Computed values

Crystal	Symmetry	Case	experiment	Method	Largest atomic spin magnetic moment [Bohr magnetons]
pyrochlore Sn2Gd2O7	-	+5.4% shear strain between [110] and [001]	unstrained Sn2Gd2O7 (pyrochlore, Fd-3m): ordered moment 6 μB (for Gd, 0.1 K, powder neutron diffraction)	r²SCAN	6.751
calcium manganese chloride (Ca2MnCl6)	R-3, rhombohedral	-	-	HSE	4.507